Simulation summary

r²SCAN run on Be2VO3F3 in P21 finished: average volume per atom = 12 Å³/atom
HSE run on K3Na2F5 in I4/mmm finished: calculated minimum direct band gap = 7.89 eV
r²SCAN run on Na6SrSb2S9 in R-3 finished: average volume per atom = 25 Å³/atom
r²SCAN run on Sc3B4 in R-3m finished: transport spin polarisation Pt (negative for minority spin) = 0.0 %
HSE run on NaMnAs in P4/nmm finished: calculated minimum direct band gap = 1.87 eV
r²SCAN run on ScMnB2 in Pnma, spin-restricted finished: ρ = 4.96 g/cm^3, atomisation energy per atom = 5.48 eV/atom, density of states at the Fermi energy = 0.123 per eV per atom
HSE run on NaLiNb2O6 in R3 finished: calculated minimum direct band gap = 4.78 eV
HSE run on Sr19Sn5Te24 in Pm finished: calculated energy band gap = 1.5 eV
HSE run on hexagonal Na3Bi in P63/mmc finished: calculated minimum direct band gap = 0.25 eV; vs observed: Na3Bi (6-layer polytype, P63/mmc): band gap 0.07 eV (film, 3 layers, 4.5 K, scanning tunnelling spectroscopy)
GGA-PBEsol run on SrTlPb2 in P4/mmm finished: formation enthalpy = -0.4 eV/atom
r²SCAN+rVV10 run on RbAuBr3 in C2/m finished: average volume per atom = 32 Å³/atom; vs observed: volume 33.93 Å³/atom (diffraction)
r²SCAN run on Sc7Zr3Si6 in Amm2 finished: average volume per atom = 19 Å³/atom
r²SCAN run on Fe4AlB4 in Immm finished: shear modulus of elasticity = 162.9 GPa, elastic modulus (E) = 396 GPa
r²SCAN run on KLi(NO3)2 in P-4 finished: magnetization M = 0.0 μ_B/atom
a Pourbaix diagram (r²SCAN, with tabulated energies of ions and oxides) run on CaAu2Si2 in I4/mmm, pH: 7 finished: Gibbs free energy relative to the stable Pourbaix phases at 1.23 V and pH 7 = 4.64 eV/atom, fraction of atoms, not counting oxygen and hydrogen, that pass into solution or the gas phase at pH 7 and a potential of 1.23 V = 60 %, volume of oxygen-bearing solid decomposition products relative to the original volume at 1.23 V and pH 7 = 0.0
HSE06+D3 run on HgF in I4/mmm finished: calculated minimum direct band gap = 3.79 eV, ρ = 9.87 g/cm^3, energy relative to competing phases = -102 meV atom⁻¹; vs observed: density 8.73 g/cm³
r²SCAN+rVV10 run on LaPSeS3 in P21/c finished: calculated minimum direct band gap = 2.13 eV
r²SCAN run on Y3Sb5O12 in I-43m finished: ρ = 5.65 g/cm^3, energy relative to competing phases = -42 meV atom⁻¹, atomisation energy per atom = 5.37 eV/atom
r²SCAN, of the electrons alone run on Cu3VTe2S2 in Cmm2 finished: refr. index = 2.950, Δn = 0.300
r²SCAN run on Li2NpS3 in Cmmm finished: magnetization M = 0.0 μ_B/atom
r²SCAN run on CsLuO2 in R3 finished: energy relative to competing phases = 79 meV atom⁻¹
r²SCAN run on KTmPb2 in P4/mmm, spin-restricted finished: formation enthalpy = -0.4 eV/atom
r²SCAN+rVV10 run on Li4Zn5Si3 in Amm2 finished: average volume per atom = 14 Å³/atom
r²SCAN run on Cu7Sb in P4/mmm finished: formation enthalpy = 0.1 eV/atom